Task: estimate the DD-r2SCANH with spin-orbit coupling result for grumiplucite (Bi₂HgS₄).
Answer: calculated band gap Eg 1.49 eV
In experiments on it, the band gap is 1.41 eV (powder, diffuse reflectance).

Task: estimate the HSE result for monoclinic As₆KRbSi₃Sn (C2/c).
Answer: calculated band gap Eg 1.16 eV

Task: estimate the HSE result for tetragonal AgCuHgSiTe₄ (I4̄).
Answer: calculated band gap Eg 0.67 eV

Q: What does r2SCANh give for tetragonal Au₂CaO₄ (I4₁/a)?
A: The calculated band gap Eg is 3.00 eV.